DFT results

Q: What does DFT-PBEsol give for Ni4PdCo2 [R-3m]?
A: The volume is 11.1 Å³/atom.

Task: estimate the DFT-r2SCAN result for Ni4La2P3 [I-4m2].
Answer: volume 16.3 Å³/atom

Task: estimate the MACE-MPA-0 (machine-learned potential) result for PtIrZr2Si2 [Pmn21].
Answer: volume 16.4 Å³/atom

Task: estimate the PET-OMat-S (machine-learned potential) result for TiTaNb3C4 [Cm].
Answer: volume 12.4 Å³/atom

Q: What does DFT-PBEsol give for SnIrNp [P-62m]?
A: The volume is 20.4 Å³/atom.

Q: What does DFT-PBEsol give for high-temperature barium germanate?
A: The volume is 16.7 Å³/atom.

Q: What does MEAM (force field) give for AlNi5 [Pmmn] (remark: doubtful: it relaxed to a cell whose proportions differ from the given one's by over 8%)?
A: The volume is 11.2 Å³/atom.

Q: What does MACE-MPA-0 (machine-learned potential) give for Ga6In6As11P [Amm2]?
A: The volume is 27.9 Å³/atom.

Q: What does DFT-PBEsol give for Zn3MgCu4Au [Fmm2]?
A: The volume is 13.4 Å³/atom.

Q: What does DFT-PBEsol give for Ti2ScN2 [Immm]?
A: The volume is 12.1 Å³/atom.

Q: What does DFT-r2SCAN give for GaZnRu2Sc4 [R-3m]?
A: The volume is 17.3 Å³/atom.

Q: What does EAM (force field) give for AlCu5Pt4 [P-1]?
A: The volume is 12.9 Å³/atom.

Task: estimate the DFT-r2SCAN result for AlGaIn2O6 [P1].
Answer: volume 11.7 Å³/atom

Q: What does DFT-r2SCAN give for c-zirconium(IV) nitride [I-43d]?
A: The volume is 11.1 Å³/atom.
As measured, it has a volume of 10.94 Å³/atom (diffraction).

Q: What does DFT-PBEsol give for W3Mo [I4/mmm]?
A: The volume is 15.6 Å³/atom.

Q: What does DFT-r2SCAN give for Ba4Se3Te [I4/mmm]?
A: The volume is 38.6 Å³/atom.

Task: estimate the DFT-PBEsol result for LaZrCu [Cmcm].
Answer: volume 22.3 Å³/atom

Task: estimate the DFT (LDA) result for B4AlP3As2 [Imm2].
Answer: volume 13.7 Å³/atom

Task: estimate the MACE-MPA-0 (machine-learned potential) result for PtNiRu6W4 [P1].
Answer: volume 14.6 Å³/atom

Q: What does r2SCAN-L give for Ge [I4/mmm]?
A: The volume is 19.3 Å³/atom.
In the lab, Ge (Fd-3m) shows a volume of 22.63 Å³/atom (diffraction).

Task: estimate the DFT-r2SCAN result for Nb5WGa2 [P-4m2].
Answer: volume 16.8 Å³/atom

Q: What does PET-OMAD-S (machine-learned potential) give for BiInAg [Immm]?
A: The volume is 24.1 Å³/atom.

Task: estimate the PET-OMat-S (machine-learned potential) result for MgCa2S3 [P-3m1].
Answer: volume 21.4 Å³/atom

Task: estimate the r2SCAN+rVV10 result for ZrNi2Si [P63/mmc].
Answer: volume 13.6 Å³/atom